B27 YCu: theory against experiment

Debye temperature
- calculated, r2SCAN meta-GGA: 247 K
- expt.: 260 K (calorimetric, calorimetry 2-80 K)